Simulation summary

crystal  space group  system  method  remark  result  measured
In3Al3NP5  P3m1  +1.5% uniaxial strain along [1-100]  r2SCANh  doubtful  computed band gap 0.25 eV  -
barium tin oxide Ba4Sn3O10  I4/mmm  -  PBEsol  -  CBM effective mass 0.31 m0  -
Mg-Ti-Al compound MgTi5Al2  Cmmm  -  PBEsol+SOC  doubtful: it includes the strain energy of another functional's geometry  energy of mixing ΔE_mix (reference states: Ti3Al and Mg3Al, both in space group I4/mmm) 48.01 meV/atom  -
Ca2Pd2CoNiP4  C222  -  r2SCAN  -  lattice parameter a 5.674 Å; lattice parameter b 9.583 Å; c-axis lattice parameter 5.681 Å; mass per unit volume 5.747 g/cm³; average nearest-neighbor distance 2.458 Å  -
strontium lead telluride SrPb5Te6  C2/m  with the lattice vectors of SrSn5Te6  HSE06  -  computed min. direct gap 1.428 eV  -
Y-Zr-Rh compound YZr2Rh3  P4/mmm  -  HSE06  -  density of states within about 0.2 eV of the Fermi energy 0.610 states/eV per atom  -
C15 YbCo2  -  (001) in-plane biaxial strain of +3%  HSE06  -  net magnetization 1.16 Bohr magnetons per atom  -
Sc-Ru-Fe compound Sc2RuFe  P4/mmm  -  PBEsol+SOC  -  net magnetization 0.30 Bohr magnetons per atom  -
iron gallium germanide Fe2Ga2Ge  C2/m  -  SevenNet-0 (machine-learned potential)  not the ground state  average volume per atom 14.2 Å³/atom  -
Ba4SrO5  I4/m  -  MACE-MPA-0 (machine-learned potential)  without LO-TO splitting  highest-frequency Γ mode without LO–TO splitting 285 cm^-1  -
scandium indium yttrium nitride ScInY2N4  C2/m  -  PBEsol  -  CBM effective mass 0.37 m0  -
hexagonal Mn3Ge  P63/mmc  (11-20) in-plane biaxial strain of -1.2%  r2SCAN  -  density of states within about 0.2 eV of the Fermi energy 0.678 states/eV per atom; spin polarization P close to the Fermi level -17.69 %; maximum atom-resolved spin moment 3.490 μB; energy difference ΔE with respect to the unstrained lattice 1.995 meV/atom; avg. in-plane stress (+ = tension) -1.787 GPa  unstrained Mn3Ge (hexagonal, breathing kagome, P63/mmc): ordered moment 2.2 μB (for Mn, 10 K, polarized neutron diffraction)
Sr-Pd-Mg compound SrPdMg  P-6m2  -  vdW-DF3-opt1  doubtful: it includes the strain energy of another functional's geometry  formation enthalpy -0.46 eV atom⁻¹  -
CdBeSSe  Pmn21  -  r2SCAN  -  formation enthalpy -0.87 eV atom⁻¹  -
BaGe2I6  R-3m  -  r2SCAN  -  harmonic mean of the directional hole effective masses 1.629 m0  -
magnesium mercury zinc selenide MgHg2ZnSe4  R3m  -  HSE06  without LO-TO splitting  highest-frequency Γ mode without LO–TO splitting 298 cm^-1  -